DFT results

| crystal | space group | case | theory | remark | result | experiment |
|---|---|---|---|---|---|---|
| RbAlO2 (rubidium aluminum oxide) | Fd-3m | (111) in-plane biaxial strain of -1.6% | GGA-PBEsol | - | average volume per atom 16.1 Å^3/atom | unstrained RbAlO2 (Fd-3m): volume 15.47 Å³/atom (diffraction) |
| MoTiN2 (molybdenum titanium nitride) | R3m | - | GGA-PBEsol | - | D_calc 6.061 g/cm³; mean nearest-neighbour (NN) spacing 1.946 Å; unit cell dimension a 3.088 Å; cell length c 17.10 Å; avg. NN distance at the Mo site (4 neighbors) 2.042 Å | - |
| Ta3W2C5 (tantalum tungsten carbide) | R-3m | - | r²SCAN | doubtful | N(E) within ~0.2 eV of E_F 0.315 states/eV per atom | - |
| GaAl3Sb4 (gallium aluminum antimonide) | Cm | - | GGA-PBEsol | - | D_calc 4.540 g/cm³; mean nearest-neighbour (NN) spacing 2.660 Å; unit cell dimension a 14.44 Å; b lattice parameter 4.355 Å; cell length c 7.537 Å; angle between the a and c axes of the conventional cell 100.1 degrees | - |
| intermetallic TaCo | Pm-3m | - | GGA-PBEsol | - | N(E) within ~0.4 eV of E_F 1.097 states/eV per atom; largest atomic spin magnetic moment 1.024 μ_B | - |
| NiAs-type ScTe | P63/mmc | - | MACE-MPA-0 (machine-learned potential) | without LO-TO splitting | highest optical phonon frequency at Γ 181 cm^-1 | - |
| Cs2Cu2Cl3Br3 | Cm | under uniaxial strain of +0.8% in the [010] direction | DFT-LDA | - | net magnetic moment μ 0.00 Bohr magnetons per atom | - |
| Sr2PtO2S2 | Imm2 | at 6 GPa | GGA-PBE | doubtful | N(E) within ~0.2 eV of E_F 0.103 states/eV per atom | - |
| MnAuSb (manganese gold antimonide) | P4/nmm | - | r²SCAN+rVV10 | not the ground state | total density of states (TDOS) at E_F 0.465 states/eV per atom; near-E_F spin polarization -8.98 %; largest atomic spin magnetic moment 4.240 μ_B | MnAuSb (F-43m): ordered moment 4.2 μB (for Mn) |
| antifluorite Na2Te | - | - | MS2 | - | harmonic average of the effective mass of holes over crystal directions 0.737 m_e | - |
| NbTa2MoC4 | Cmm2 | - | GGA-PBE | - | average volume per atom 11.3 Å^3/atom | - |
| CdHgSeTe | R3m | - | r²SCAN | - | average volume per atom 32.2 Å^3/atom | - |